Simulation summary

| compound | space group | system | functional | volume [Å³/atom] | experimental value |
|---|---|---|---|---|---|
| TiCo5 | Cmmm | - | r²SCAN | 11 | - |
| Zr4GaN2 | P6_3/mmc | - | r²SCAN | 16 | - |
| NaGeTaO5 | C2/c | - | r²SCAN | 13 | volume 12.88 Å³/atom (295 K, diffraction) |
| Ti8C2N3 | C2/m | - | GGA-PBEsol | 12 | - |
| Na2Mg(SO3)2·2H2O | P-1 | - | r²SCAN+rVV10 | 11 | - |
| Mg2Ga2Ti2O9 | P-3c1 | no spin | HSE | 10 | - |
| D019 Fe3Ga | P63/mmc | - | r²SCAN | 12 | Fe3Ga (Pm-3m): volume 12.45 Å³/atom (diffraction) |
| NdZrIr | P4/nmm | - | r²SCAN | 24 | - |
| B6C | R-3m | - | r²SCAN | 8 | B6C (Cmcm): volume 8.21 Å³/atom (diffraction) |
| SrCdSbH | P3m1 | - | r²SCAN+rVV10 | 24 | - |
| Sc12Cu5In | Immm | - | r²SCAN | 21 | - |
| Sr16V7WO32 | P4/mmm | - | r²SCAN+U | 13 | - |
| orthorhombic TiNiSi | - | - | r²SCAN | 13 | volume 13.19 Å³/atom (diffraction) |
| Mg3HgTe4 | P-43m | - | r²SCAN+rVV10 | 34 | - |
| CuZn8Ta15N32 | P1 | - | r²SCAN | 12 | - |
| Bi2SnTe4 | R-3m | - | vdW-DF-cx | 33 | - |
| In2GeTe | I-42d | - | r²SCAN+rVV10 | 32 | - |
| Cs3Ca2Cl7 | I4/mmm | - | r²SCAN+rVV10 | 33 | - |
| YPd2Si2 | I4/mmm | - | GGA-PBEsol | 17 | - |
| spinel MgRh2O4 | - | - | r²SCAN | 11 | volume 11.08 Å³/atom (diffraction) |
| CaZrSb | I4/mmm | - | r²SCAN | 27 | - |
| AlZr4N3 | P6_3/mmc | - | r²SCAN+rVV10 | 14 | - |
| Ga5As3Te3 | Pc | - | r²SCAN | 27 | - |
| Ca2LaIr | Pnma | - | r²SCAN+rVV10 | 30 | - |
| KLuGe2O6 | C2/c | - | r²SCAN | 14 | - |
| BaZnTe2O7 | Ama2 | - | HSE06+D3 | 14 | volume 14.12 Å³/atom (296 K, diffraction) |
| Sc23TcSe24S24 | P1 | - | r²SCAN | 21 | - |
| ScTaO4 | Cmmm | - | r²SCAN | 12 | - |
| Cu32C | Pm-3m | no spin | r²SCAN | 11 | - |
| Cu2HgGeTe2S2 | Fmm2 | - | r²SCAN | 24 | - |
| Mg8Zn8Si16BiAs31 | P1 | - | HSEsol | 22 | - |
| PbAc2I2 | P-3m1 | - | r²SCAN+rVV10 | 44 | - |